Within HSE12s, ordered Ti₅Ta₀.₅Nb₀.₅ in No. 12 (under biaxial strain of +1.2% in the (001) plane) is found to have a calculated bandgap energy of 0.00 eV.

Within HSE06, CuPdSn₄ in No. 123 (+1.5% axial strain along [001] at fixed cross-section) is found to have a calculated bandgap energy of 0.00 eV.

Pb2NbN3 in C2/c was studied in HSE06, where its calculated bandgap energy equals 2.00 eV.

CO₂ in No. 136 (at 3 gigapascals) was studied in HSE06+D3, where its calculated bandgap energy equals 8.47 eV.

Cs₃O₄Sb in No. 44 was studied in AM05, where its calculated bandgap energy equals 2.91 eV.

Within revTPSS, Co₂NiS₄ in No. 227 is found to have a calculated bandgap energy of 0.00 eV. Measurements on it find a band gap of 0 eV (spinel, metallic, no gap).

Fe₂GeMn₂Sc₄Si₃ in No. 6 (under biaxial strain of +1.5% in the (010) plane) was studied in HSE06, where its calculated bandgap energy equals 0.00 eV.

RhCu2 in Cmcm was studied in r2SCAN+rVV10, where its calculated bandgap energy equals 0.00 eV.

GaO₂SbSe in No. 99 (under biaxial strain of +1.5% in the (001) plane) was studied in HSE06, where its calculated bandgap energy equals 1.34 eV.

Within HSE06, Cd5Se4Te in R3m is found to have a calculated bandgap energy of 0.90 eV. When CdSe0.8Te0.2 (alloy, P63mc) is measured, the band gap is 1.56 eV (film, optical absorption).

Within r2SCAN+rVV10, H₁₆Na₂O₁₂S in No. 2 is found to have a calculated bandgap energy of 5.90 eV.

CRuTi₂ in No. 194 was studied in PBEsol, where its calculated bandgap energy equals 0.00 eV.

Within HSE06, MgCuAgI4 in C2 is found to have a calculated bandgap energy of 3.29 eV.

Ge₄SSeSn₄Te₆ in No. 2 was studied in HSE06, where its calculated bandgap energy equals 0.43 eV.

Y2TaNbSn2 in P-4m2 (+1.5% shear strain between [110] and [001]) was studied in HISS, where its calculated bandgap energy equals 0.00 eV.

Within SOGGA11, Ge₂Ni₂Y in No. 129 is found to have a calculated bandgap energy of 0.00 eV.